Simulation summary

- rhombohedral Ca1 F2 N2 Sr3 (R3̄m, no. 166): HSE06 hybrid DFT calculated lowest direct bandgap 2.404 eV
- monoclinic C3 N6 Sc2 (C2/m, no. 12): HSE06 hybrid DFT calculated lowest direct bandgap 3.332 eV
- GeTiO4 (Cc), on the lattice of GeSiO4: HLE16 calculated lowest direct bandgap 3.940 eV
- orthorhombic As1 B4 N1 P2 (Pmm2, no. 25): r2SCAN+rVV10+SOC calculated lowest direct bandgap 0.508 eV
- trigonal tin monoselenide (P3m1, no. 156), +2.4% biaxial strain in the (0001) plane, other dimensions held: HSE06 hybrid DFT calculated lowest direct bandgap 1.165 eV; vs expt.: unstrained SnSe (orthorhombic (GeS-type, Pnma)): smallest direct gap 1.07 eV (single crystal, 20 K, photoreflectance)
- monoclinic Ca2 O8 Pb3 (C2/m, no. 12): HSE06 hybrid DFT calculated lowest direct bandgap 2.651 eV
- monoclinic Al2 In2 N3 P1 (Cm, no. 8): HSE06 hybrid DFT calculated lowest direct bandgap 0.581 eV
- orthorhombic As1 Ga3 In1 N1 P2 (Pmm2, no. 25), +1.5% biaxial strain in the (001) plane: CAM-B3LYP calculated lowest direct bandgap 3.221 eV
- trigonal As1 Mg2 Sb1 Sr1 (P3m1, no. 156), on the lattice of CaMg2AsSb: GW (G0W0 from HSE06) calculated lowest direct bandgap 2.311 eV
- tetragonal Ge1 Mg3 Te4 (I4̄2m, no. 121): r2SCAN+rVV10 calculated lowest direct bandgap 1.847 eV
- monoclinic Ag2 Cl4 Pb1 (C2/m, no. 12), on the lattice of Ag2PbBr4: WC calculated lowest direct bandgap 2.586 eV
- trigonal Mg3 O4 Zn1 (P3m1, no. 156), -0.75% biaxial strain in the (0001) plane: HSE06 hybrid DFT calculated lowest direct bandgap 3.860 eV
- tetragonal N2 O1 Ti2 (I4/mmm, no. 139), on the lattice of Zr2N2O: DFT (PBEsol) calculated lowest direct bandgap 1.022 eV
- monoclinic Be1 S4 Te2 Zn5 (Cm, no. 8): DFT (PBEsol) calculated lowest direct bandgap 0.977 eV
- trigonal C1 La1 N2 O2 Y1 (P3m1, no. 156), at 10 GPa: HISS+SOC calculated lowest direct bandgap 5.780 eV
- trigonal In1 N3 Sc1 Y1 (P3m1, no. 156), -2.25% biaxial strain in the (10-10) plane: HSE06 hybrid DFT calculated lowest direct bandgap 3.059 eV
- tetragonal Au1 Ga1 I4 (I4̄, no. 82): evGW0@r2SCAN calculated lowest direct bandgap 3.630 eV
- zinc oxide, +1.5% shear strain between [0001] and [11-20]: GLLB-SC calculated lowest direct bandgap 2.317 eV; vs expt.: unstrained ZnO (P63mc): band gap 3.3 eV (298 K)
- SnSe2 (Fdd2): HSE06 hybrid DFT calculated lowest direct bandgap 2.466 eV; vs expt.: SnSe2 (CdI2 type, P-3m1): smallest direct gap 1.97 eV (single crystal, 77 K, allowed direct transitions, optical absorption edge)
- alpha-carbon monoxide (P2₁3, no. 198), at 1.5 GPa: RS-DDH calculated lowest direct bandgap 11.06 eV
- tetragonal B3 N2 P1 (I4̄m2, no. 119), at 9 GPa: HSE06 hybrid DFT calculated lowest direct bandgap 2.659 eV
- monoclinic S4 Sn1 Te1 (P2/m, no. 10): DD-RSH-CAM calculated lowest direct bandgap 1.766 eV
- tetragonal Ca2 H4 Pt1 (I4/mmm, no. 139): HSE06 hybrid DFT calculated lowest direct bandgap 1.078 eV, hole effective mass mh* harmonically averaged over directions 0.323 mₑ
- Sb2Ge2O7 (C2/m), at 12 GPa: DFT (PBEsol) calculated lowest direct bandgap 1.239 eV
- tetragonal Ba2 Be1 N2 (I4/mmm, no. 139), -1.5% uniaxial strain along [100]: GW (G0W0 from PBE) calculated lowest direct bandgap 1.661 eV
- monoclinic Ga4 S2 Se1 Te1 (Cm, no. 8), +2% biaxial strain in the (100) plane: HSEsol calculated lowest direct bandgap 1.190 eV
- cubic copper(I) tetracyanoborate (P4̄3m, no. 215), +1.2% biaxial strain in the (111) plane: DFT-LDA calculated lowest direct bandgap 3.537 eV
- In3BP4 (P-4m2), on the lattice of Ga3BP4: MS0 calculated lowest direct bandgap 0.277 eV
- Ga2C (P63/mmc): HISS (remark: doubtful) calculated lowest direct bandgap 2.816 eV
- rhombohedral Cd1 Se4 Zn3 (R3m, no. 160), +1.2% biaxial strain in the (11-20) plane: HSE06 hybrid DFT calculated lowest direct bandgap 1.728 eV, energy difference ΔE with respect to the unstrained lattice 2.365 meV atom⁻¹, mean in-plane stress σ∥ (positive = tensile) 1.276 GPa; vs expt.: Cd1 Se4 Zn3 (alloy, F-43m): band gap 2.46 eV (film, 15 K, photoluminescence)
- orthorhombic Cd1 Pb2 S3 (Immm, no. 71), +1.6% biaxial strain in the (001) plane: r2SCAN meta-GGA calculated lowest direct bandgap 1.524 eV
- delafossite silver aluminate (R3̄m, no. 166): mBJ calculated lowest direct bandgap 4.165 eV